Computed values

We ran DFT-HSE06 on YbCo2 (Fd-3m) (remark: without LO-TO splitting) and found that its ω$_{max}$(Γ) is 214 cm⁻¹.

When WNb$_5$ (Cmmm) is calculated with DFT-r2SCAN, the electronic DOS in a window of about ±0.2 eV centered on the Fermi energy is 1.166 states/eV per atom.

When NaMgSb (F$\bar{4}$3m) is calculated with DFT-PBEsol, the ΔH$_f$ is -0.43 eV atom⁻¹.

When IrNiSb (P4/nmm) is calculated with DFT-PBEsol, the wavenumber of the lowest-lying optical phonon at the Brillouin zone centre (negative if imaginary) is 53.47 cm⁻¹.

We ran DFT (LDA) on HfSe$_2$BrCl (P1) and found that its atomic volume is 24.5 A^3/atom.

We ran DFT-PBEsol on orthorhombic CaMgHf2O6 (No. 44) and found that its bulk modulus is 177 GPa.

We ran DFT (LDA) on HfNb$_2$Mo (P4/mmm) and found that its electronic DOS in a window of about ±0.2 eV centered on the Fermi energy is 1.233 states/eV per atom and its average v$_F$ is 4.123 10⁵ m/s.

We ran r²SCAN+SOC on NbW$_3$ (Immm) (at a pressure of 2 GPa) and found that its atomic volume is 16.2 A^3/atom.

We ran DFT-PBEsol on TiIrAl$_3$ (P3m1) and found that its electronic DOS in a window of about ±0.2 eV centered on the Fermi energy is 0.567 states/eV per atom, its G$_{VRH}$ is 64.98 GPa, its aggregate Young's modulus Y (VRH) is 168.3 GPa, its second-order elastic constant C$_{11}$ is 235.9 GPa, its second-order elastic constant C$_{12}$ is 116.4 GPa and its second-order elastic constant C$_{13}$ is 66.62 GPa.

As measured, unstrained InTe (I4/mcm) has a band gap of 0.22 eV (polycrystal, optical absorption). When InTe (C2/m) (on the lattice of InSe) is calculated with HSE06+D3(BJ), the computed E$_g$^dir is 1.596 eV.

We ran DFT-r2SCAN on TiF$_4$ (Fdd2) and found that its computed E$_g$^dir is 5.111 eV.

When ZnZr$_3$ (P6$_3$/mmc) is calculated with DFT-HSE06, the computed bandgap energy is 0.00 eV.

We ran SCAN+rVV10 on Ga$_2$SeS (C2/m) and found that its atomic volume is 23.3 A^3/atom.

When Na3Sr3AsSb2 (P-62m) is calculated with DFT-HSE06, the wavenumber of the lowest-lying optical phonon at the Brillouin zone centre (negative if imaginary) is 84.12 cm⁻¹.

When HfCuAg (I4mm) is calculated with HSE12s, the computed bandgap energy is 0.00 eV.

We ran HISS on HfNb2O4 (I41/amd) and found that its electronic DOS in a window of about ±0.4 eV centered on the Fermi energy is 0.243 states/eV per atom.

We ran optPBE-vdW on Cd$_2$HgSe$_3$ (Cc) ((001) plane strained biaxially by +1.5%) (remark: without LO-TO splitting) and found that its ω$_{max}$(Γ) is 172 cm⁻¹.

We ran DFT-HSE06 on BaSrHgSb2 (Cmc21) and found that its computed bandgap energy is 0.58 eV.

We ran DFT-PBEsol on V$_4$Co$_4$Si$_3$Ge (P$\bar{4}$3m) (remark: doubtful) and found that its hole conductivity effective mass (directional harmonic mean) is 0.683 m₀.

As measured, BeSiN2 (Pna21) at ambient pressure has a volume of 8.36 Å³/atom (diffraction). We ran PET-OMat-S (machine-learned potential) on chalcopyrite BeSiN$_2$ (at a pressure of 7.5 GPa) and found that its atomic volume is 8.2 A^3/atom.

We ran HSE06+BSE on YSc$_2$GaN$_4$ (Pmm2) and found that its refractive index n at 589 nm with electron-hole interaction is 2.654.

We ran r²SCAN+D3(BJ) on Ti$_2$Sn$_3$S$_7$Se$_3$ (P3m1) (uniaxially strained by -1.5% along [11$\bar{2}$0]) and found that its wavenumber of the lowest-lying optical phonon at the Brillouin zone centre (negative if imaginary) is 14.66 cm⁻¹.

We ran MACE-MPA-0 (machine-learned potential) on VMnRu$_2$ (P4/mmm) and found that its atomic volume is 13.6 A^3/atom.

We ran DFT-PBEsol on Mn$_2$FeCo$_3$Si$_6$ (C2/m) and found that its polycrystalline longitudinal sound velocity is 7.449 km/s, its v$_t$ (polycrystal) is 3.821 km/s and its elastic Debye temperature θ$_D$ is 584.6 K.

As measured, TiPt (Pm-3m) has a volume of 16.26 Å³/atom (diffraction). When TiPt (P2$_1$/m) is calculated with EAM (force field) (remark: doubtful), the atomic volume is 16.2 A^3/atom.

We ran DFT-r2SCAN on W$_2$GeSi$_3$ (Cm) and found that its ρ(300 K) is 12.4 μΩ·cm.

When Ge3Si7 (Imm2) (-0.5% uniaxial strain along [010]) is calculated with r²SCAN+rVV10, the E$_{strain}$ is 0.271 meV atom⁻¹ and the uniaxial tensile stress (negative in compression) is -0.838 GPa.

When CdSiP2 (chalcopyrite, I-42d) at ambient pressure is measured, the smallest direct gap is 2.75 eV (300 K, A, B, C transitions unresolved, electroreflectance). When CdSiP$_2$ chalcopyrite (at a pressure of 2 GPa) is calculated with evGW0@r²SCAN, the computed E$_g$^dir is 1.886 eV.

When LaPdSb (F$\bar{4}$3m) is calculated with DFT-r2SCAN, the wavenumber of the lowest-lying optical phonon at the Brillouin zone centre (negative if imaginary) is 101.7 cm⁻¹, the direction-averaged lattice contribution to the thermal conductivity at 300 K is 1.652 W/(m K) and the isotopically pure lattice thermal conductivity κ$_{pure}$ at 300 K, averaged over x, y and z is 1.660 W/(m K).

When BiTlSe$_3$ (R3m) is calculated with vdW-DF2 (remark: doubtful: the gap is so narrow that the bands may be crossed or inverted), the computed bandgap energy is 0.11 eV.

We ran PET-MAD-S 1.6 (machine-learned potential) on Rb$_2$Ag$_2$SeTe (P$\bar{6}$m2) ((10$\bar{1}$0) plane strained biaxially by -2%) and found that its atomic volume is 31.3 A^3/atom.

When FeCu$_4$S$_4$ (I$\bar{4}$2m) (at a pressure of 4.5 GPa) is calculated with DFT-HSE06, the electronic DOS in a window of about ±0.2 eV centered on the Fermi energy is 0.237 states/eV per atom, the spin polarization ratio near the Fermi energy is 95.89 % and the max. atomic spin moment m$_s$ is 3.544 μ_B.